{"formula": "galenobismutite (PbBi2S4)", "xc": "PBE0", "remark": "it relaxed far from the starting structure", "theoretical direct gap E_g^dir [eV]": 2.33}
{"formula": "Cs2CdGe3S8", "sg": "P212121", "xc": "r²SCAN", "theoretical direct gap E_g^dir [eV]": 2.78, "lab value": "band gap = 3.38 eV (orthorhombic)"}
{"formula": "cubic CsPbCl3", "sg": "Pm-3m", "xc": "AM05", "theoretical direct gap E_g^dir [eV]": 2.06}
{"formula": "perovskite samarium scandium oxide", "case": "on the r2SCAN structure", "xc": "TASK", "remark": "4f levels left out", "theoretical direct gap E_g^dir [eV]": 5.64, "lab value": "SmScO3 (Pnma): optical gap = 5.55 eV (from extrapolating the direct absorption edge, at an unstated temperature, by spectroscopic ellipsometry, on a film)"}
{"formula": "CsBa2SnS4Cl", "sg": "P21/c", "case": "on the r2SCAN+rVV10 structure", "xc": "DD-r2SCANH with spin-orbit coupling", "theoretical direct gap E_g^dir [eV]": 4.67}
{"formula": "sodium iodide", "sg": "Fm-3m", "xc": "BEEF-vdW", "theoretical direct gap E_g^dir [eV]": 3.67, "lab value": "band gap = 5.9 eV (rock salt, mostly low-temperature values)"}
{"formula": "demicheleite-(I) (bismuth thioiodide)", "sg": "Pnma", "xc": "HSE06, corrected for spin-orbit coupling", "remark": "it relaxed far from the starting structure", "theoretical direct gap E_g^dir [eV]": 1.81, "lab value": "smallest direct gap = 1.63 eV (room-temperature photoluminescence peak)"}
{"formula": "bismuth oxyselenide", "sg": "I4/mmm", "case": "on the r2SCAN structure", "xc": "r2SCANh", "theoretical direct gap E_g^dir [eV]": 2.27}
{"formula": "chalcopyrite copper aluminium disulphide", "case": "on the r2SCAN structure", "xc": "CAM-B3LYP", "theoretical direct gap E_g^dir [eV]": 6.11, "lab value": "band gap = 3.35 eV"}
{"formula": "forsterite (dimagnesium silicate)", "sg": "Pnma", "case": "on the r2SCAN structure", "xc": "HISS", "theoretical direct gap E_g^dir [eV]": 7.83, "lab value": "optical gap = 7.5 eV (forsterite, single crystal, onset of absorption, possibly excitonic, band gap may be higher, optical transmission)"}
{"formula": "cubic potassium metatantalate", "case": "on the r2SCAN structure", "xc": "r2SCANh", "theoretical direct gap E_g^dir [eV]": 4.05, "lab value": "smallest direct gap = 4.15 eV (295 K, spectroscopic ellipsometry)"}
{"formula": "RuIn3", "sg": "P42/mnm", "case": "on the r2SCAN structure", "xc": "G0W0@r2SCAN", "theoretical direct gap E_g^dir [eV]": 0.90}
{"formula": "chalcopyrite silver aluminum ditelluride", "xc": "B3LYP", "theoretical direct gap E_g^dir [eV]": 2.21, "lab value": "band gap = 2.3 eV"}
{"formula": "cubic trisilver phosphate", "case": "on the r2SCAN structure", "xc": "PBE0", "theoretical direct gap E_g^dir [eV]": 2.65}
{"formula": "szomolnokite (FeSO4·H2O)", "sg": "C2/c", "xc": "r2SCANh", "theoretical direct gap E_g^dir [eV]": 3.11}
{"formula": "calcium diiodide", "sg": "P-3m1", "xc": "HSE06", "theoretical direct gap E_g^dir [eV]": 5.39}
{"formula": "akimotoite (magnesium metasilicate)", "sg": "R-3", "xc": "B3LYP", "theoretical direct gap E_g^dir [eV]": 8.48, "lab value": "MgSiO3 (enstatite, Pbca): band gap = 8.8 eV (300 K, normal-incidence specular reflectance)"}
{"formula": "rock-salt calcium monotelluride", "xc": "vdW-DF-cx", "theoretical direct gap E_g^dir [eV]": 2.58}
{"formula": "silver tantalate", "sg": "R3c", "xc": "vdW-DF3-opt2", "theoretical direct gap E_g^dir [eV]": 1.95}
{"formula": "rhombohedral germanium(II) telluride", "xc": "HSEsol", "theoretical direct gap E_g^dir [eV]": 0.89}
{"formula": "SrCd2Sb2", "sg": "P-3m1", "xc": "B3LYP", "theoretical direct gap E_g^dir [eV]": 0.76}
{"formula": "strontium metatantalate", "sg": "Pnma", "xc": "r2SCANh", "theoretical direct gap E_g^dir [eV]": 4.68, "lab value": "band gap = 4.4 eV (orthorhombic)"}
{"formula": "CsNbB2O6", "sg": "Pmn21", "xc": "HSE06+D3", "theoretical direct gap E_g^dir [eV]": 5.17}
{"formula": "NaV2O4", "sg": "C2/c", "xc": "B3LYP", "theoretical direct gap E_g^dir [eV]": 1.70}